DFT results

LDA predicts that cubic AgCuNiSn (F$\bar{4}$3m, cubic) (remark: doubtful: it includes the strain energy of another functional's geometry) has a formation energy per atom of 0.06 eV per atom.
RPBE gives tetragonal Ca$_{4}$SiGe (P4/mmm, tetragonal) (remark: doubtful: it includes the strain energy of another functional's geometry) a formation energy per atom of -0.49 eV per atom.
rVV10 gives monoclinic PbGeBr$_{2}$I$_{2}$ (P2/m, monoclinic) a formation energy per atom of -0.92 eV per atom.
GGA-PBE predicts that monoclinic In$_{2}$GaAl$_{3}$Sb$_{6}$ (C2, monoclinic) has a formation energy per atom of -0.14 eV per atom.
GGA-PBEsol predicts that orthorhombic WTiIr$_{2}$O$_{8}$ (Immm, orthorhombic) has a formation energy per atom of -1.71 eV per atom.
LDA predicts that rhombohedral OsRuFe$_{6}$C$_{8}$ (R3, rhombohedral) has a formation energy per atom of 0.47 eV per atom.
GGA-PBEsol gives rhombohedral In$_{4}$AlN$_{2}$Sb$_{3}$ (R3m, rhombohedral) (remark: doubtful: it includes the strain energy of another functional's geometry) a formation energy per atom of 0.25 eV per atom.
GGA-PBE predicts that chalcopyrite copper indium sulfide (I$\bar{4}$2d, tetragonal) (remark: doubtful: it includes the strain energy of another functional's geometry) has a formation energy per atom of -0.50 eV per atom. When it is measured, the formation enthalpy is -222 kJ/mol (give or take 0.034, from 902 to 1,110 K, by Knudsen-cell mass spectrometry).